DFT results

formula	space group	system	functional	mean atomic volume [Å^3/atom]	experiment
Tc$_2$N	P6$_3$/mmc	-	PET-MAD-S 1.6 (machine-learned potential)	11	-
Ge2Si3	C2/m	+2% biaxial strain in the (001) plane	r²SCAN	22	-
silver nitrite	Imm2	+1.2% axial strain in the [100] direction	rVV10	14	unstrained AgNO2 (Imm2): volume = 14.10 Å³/atom (diffraction)
TaMoSe$_4$	P-6m2	-	LDA	20	-
CuZrMoO$_6$	P4$_2$nm	-	PBEsol	11	-
rorisite (CaFCl)	P4/nmm	under biaxial strain of +2.4% in the (100) plane	PET-MAD-S 1.6 (machine-learned potential)	18	unstrained CaFCl (P4/nmm): volume = 17.23 Å³/atom (diffraction)
ordered In$_{0.6}$Al$_{0.4}$N	I-4m2	-	PBEsol	13	-
GeSSe	P2/m	-	PBE+D3(BJ)	21	-
CrTaC$_2$	P4/mmm	-	MACE-MPA-0 (machine-learned potential)	10	-
NdLaCo$_{10}$	Pmmm	under biaxial strain of -0.5% in the (100) plane	MACE-MPA-0 (machine-learned potential)	14	-
Nb$_2$TaCN$_2$	I4mm	-	PBEsol	11	-
rocksalt zinc selenide	-	-	PBEsol	18	ZnSe (F-43m): volume = 22.55 Å³/atom (diffraction)
ordered WGe$_{0.2}$Si$_{1.8}$	Imm2	-3.6% axial strain in the [010] direction	PET-OMAD-S (machine-learned potential)	13	-
Ba$_2$SnPbO$_6$	P4/mmm	-	r²SCAN	15	-
ordered Hf$_{0.5}$Ti$_{0.5}$N	C2/m	under biaxial strain of +3% in the (100) plane	PBEsol	11	-
PtPdSi$_2$	Pmc2$_1$	under biaxial strain of -2% in the (001) plane	PBE	15	-
NbTi3O8	Pmm2	-	r²SCAN	17	-
ordered WS$_{1.5}$Se$_{0.5}$	P3m1	-	PBE+D3(BJ)	18	-
Ti$_2$N$_2$O	Cmc2$_1$	+2% axial strain in the [100] direction	PBE	17	-
intermetallic HoFe3Tl2	No. 191	-	PBE	19	-
Hf$_6$ZrC$_7$	R-3m	-	PBE	13	-
SnZnSe2	P-6m2	-	rev-vdW-DF2	31	-
Ta$_5$HfN$_6$	P-62m	-	PBEsol	11	-
ordered SrGa$_{1.5}$Al$_{2.5}$	P2	at 4 gigapascals	PBEsol	20	-
RbF	Fm-3m	+1% uniaxial strain along [110]	PBE	23	unstrained RbF (Fm-3m): volume = 22.43 Å³/atom (diffraction)
KSbN2O8	R-3	-	PET-OMat-S (machine-learned potential)	12	-
aluminum chloride	C2/m	under biaxial strain of +2% in the (001) plane	revPBE+D3(BJ)	22	unstrained AlCl3 (C2/m): volume = 22.09 Å³/atom (diffraction)
CdPSe3	R-3	-	rev-vdW-DF2	25	-
IrRh2NiAl4	Pmm2	-	PBEsol	13	-
SnBi4Te7	P-3m1	+3.6% biaxial strain in the (0001) plane	GFN1-xTB (tight binding)	30	-
ordered Ta$_{0.6}$Nb$_{0.4}$C	R-3m	under biaxial strain of -0.5% in the (0001) plane	PET-MAD-S 1.6 (machine-learned potential)	11	-
ordered In$_{0.25}$Ga$_{0.75}$P	R3m	-	GFN1-xTB (tight binding)	23	-